DFT results

DFT (r2SCAN) gives TaWMo4 in Cmmm (-3% biaxial strain in the (010) plane) a softest optical mode frequency at q = 0 (negative if unstable) of 143.3 cm^-1. hybrid DFT (HSE06) gives Zn5S4Te in R3m a calculated minimum direct band gap of 1.187 eV. vdW-DF2 gives VNb3CN3 in P3m1 a density of states within about 0.2 eV of the Fermi energy of 0.479 states/eV per atom. rVV10 predicts that TiSTe in P63mc has a K_0 of 34 GPa. hybrid DFT (HSE06) predicts that Cu2Sb-type MnAlGe (uniaxial strain ∥ [001]: +2%) (remark: doubtful) has an atomic volume of 17 Å3/atom. In experiments on unstrained MnAlGe (P4/nmm), the volume is 15.15 Å³/atom (diffraction). DD-RSH-CAM gives SrO2 in C2/c a calculated bandgap of 7.6 eV. DFT (r2SCAN) predicts that PtNi5 in P-6m2 (on the lattice of CoNi5) has a net magnetic moment μ of 0.6 μ_B/atom. PET-OMat-S (machine-learned potential) gives CuIn4 in Pm-3m a polycrystalline longitudinal sound velocity of 2.646 km/s, a shear sound speed (polycrystalline) of 1.000 km/s and a Θ_D (elastic) of 112.4 K. DFT-PBEsol predicts that ScAlNb2O8 in P2 has an ε(0) of 26. PET-OMat-S (machine-learned potential) gives Co2CuAl in I4/mmm a formation energy of -0.1 eV/atom. DFT-PBEsol predicts that LaYO3 in P2_1/m has a K_0 of 129 GPa. DFT-PBEsol gives LaAgSeTe in R-3m a m_h* (harmonic average over directions) of 0.652 m_e.